Simulation summary

PBEsol+SOC gives C2CoMn (No. 6) an electronic DOS in a window of about ±0.2 eV centered on the Fermi energy of 0.650 states/eV per atom, a maximum spin magnetic moment on a single atom of 2.248 μB and a maximum absolute local orbital moment of 0.005 μB.

Measurements on La4Ti3O12 (R-3) find a band gap of 3.95 eV (powder, diffuse reflectance onset). HSE06 gives La4Ti3O12 (R-3) a calculated band gap Eg of 4.53 eV.

HSE06+D3(BJ) predicts that 1T-vanadium diselenide (P = 0.5 GPa) has an electronic DOS in a window of about ±0.2 eV centered on the Fermi energy of 0.195 states/eV per atom, a spin polarisation near the Fermi level of 75.88 % and a maximum spin magnetic moment on a single atom of 1.274 μB.

PBEsol predicts that CdPb4S4Se (No. 160) (in the unit cell of Pb4GeS4Se) (remark: doubtful) has a me* of 0.14 m₀.

r²SCAN-L gives Cu4Rh3Ta3 (No. 156) (remark: doubtful: it includes the strain energy of another functional's geometry) an enthalpy of formation of 0.14 eV atom⁻¹.

Measurements on unstrained SnO2 (P42/mnm) find a volume of 11.91 Å³/atom (diffraction). PBEsol predicts that tetragonal rutile stannic oxide (uniaxial [110] strain of -0.8%) has a V/N of 12.0 A^3/atom.

r²SCAN+rVV10 gives CaFO (No. 12) a calculated band gap Eg of 4.22 eV.

vdW-DF3-opt2 gives C2H6Se6 (No. 14) a me* of 1.66 m₀.